Computed values

crystal	space group	case	functional	result	lab value
Li₃Te₄TaO₁₂	P1	-2.25% biaxial (001) strain at constant perpendicular cell length	GLLB-SC	calculated bandgap 4.79 eV	-
RbAuC2N2	R-3	-0.8% biaxial strain in the (0001) plane	PET-OMat-S (machine-learned potential)	cell volume per atom 27.3 A^3/atom	unstrained RbAuC2N2 (C2/c): volume = 22.07 Å³/atom (diffraction)
InGdO₃	C2/m	-	PBE	average distance from the In site to its 4 nearest neighbors 2.178 Å	-
HgI2	-	sheet, on the lattice of CdI2	PBE	VBM depth below vacuum 6.13 eV	-